First-principles data

1. Os2Pt (Cmcm): r²SCAN calculated density 22.03 g/cc, decomposition energy (negative if stable) 126 meV atom⁻¹, cohesive energy Ec 7.18 eV per atom, DOS(EF) 0.78 per eV per atom
2. SrCu₄In₂ (I4/mcm, No. 140): r²SCAN calculated density 7.31 g/cc, decomposition energy (negative if stable) 79 meV atom⁻¹, cohesive energy Ec 3.35 eV per atom, DOS(EF) 0.45 per eV per atom
3. NaCa₇Sn₄Se₁₆ (C2/m, No. 12): HSEsol V/N 28.0 Å³ per atom
4. Gd₃GaO₆ (Cmc2₁, No. 36), (131) surface: r²SCAN specific surface energy 1.32 J m⁻²
5. Nb10C7 (C2/m), interstitial He: r²SCAN Eb of one added He atom -2.96 eV, volume occupied by a single inserted He atom 4.3 Å³, Δμ_tot of the cell upon incorporation of a single He atom 0.00 μB
6. Bi₄Te₅S (Cm, No. 8): HSE calculated electronic band gap 0.71 eV
7. strontianite (strontium carbonate) (Pnma, No. 62), spin-unpolarized: r²SCAN V/N 12.9 Å³ per atom [experiment: SrCO3 (Pnma): volume 12.95 Å³/atom (diffraction)]
8. Dy₅Zn₃ (I4/mcm, No. 140), (102) surface: r²SCAN electron work function 3.33 eV
9. CaIn₂Sb₂ (P6₃/mmc, No. 194): r²SCAN+rVV10 shear modulus of elasticity 25 GPa, Young's modulus (Y) 63 GPa
10. In₅Se₈ (F-43m, No. 216): r²SCAN+rVV10 shear modulus of elasticity 9 GPa, Young's modulus (Y) 25 GPa
11. VNiGe (Pnma, No. 62), (210) surface: r²SCAN electron work function 4.75 eV
12. DyNiSi₂ (Cmcm, No. 63), (111) surface, spin-unpolarized: r²SCAN electron work function 4.23 eV
13. CsErZnO₃ (Cmcm, No. 63), neutral oxygen vacancy (V_{O}): r²SCAN (remark: 4f moments left out) net moment change per monovacancy (ΔM_vac) 0.00 μB
14. Ti₃Co₄Ga (P4/mmm, No. 123): r²SCAN bulk modulus 169 GPa
15. Ag₈Mg₃Ga₄TaF₂₈ (P1, No. 1): r²SCAN bulk modulus 51 GPa
16. LiTlTe2 (I-42d): r²SCAN+rVV10 formation energy -0.52 eV per atom
17. Zr₅Ga₃C (P6₃/mcm, No. 193), (0001) surface: r²SCAN specific surface energy 1.94 J m⁻²
18. PZT 20/80 (Pb₅ZrTi₄O₁₅) (Cmm2, No. 35): G0W0 with spin-orbit coupling calculated electronic band gap 3.58 eV
19. In₂BiAs (P-4m2, No. 115): r²SCAN+rVV10 degree of elongation of the equilibrium particle shape 1.01, flatness of the minimum-surface-energy crystal shape 1, relative area of the most exposed facet family in the Wulff construction 63 %, average surface energy γ_avg of the Wulff particle 0.50 J m⁻², formation energy of a 5 nm nanoparticle -0.024 eV per atom, sphericity of the Wulff shape 0.93
20. CaZn2F6 (P-31m), (11-20) surface: r²SCAN specific surface energy 0.66 J m⁻²
21. calcium acid pyrophosphate (CaH₂P₂O₇) (C2/c, No. 15): r²SCAN+U ΔSCF, scaled to measurement estimated position of the lowest-energy 4f–5d absorption of trivalent cerium 4.02 eV
22. Co₇Ge₈WTe₈ (P1, No. 1): HSE calculated lowest direct bandgap 0.15 eV
23. MgCr2S4 (Fd-3m): r²SCAN largest atom-resolved magnetic moment 2.80 μB, Js 0.53 T, energy advantage of parallel spin alignment over the best alternative arrangement 8 meV per magnetic atom
24. TeO3 (R-3c): evGW0 from r²SCAN smallest direct gap from eigenvalue self-consistent GW0 3.73 eV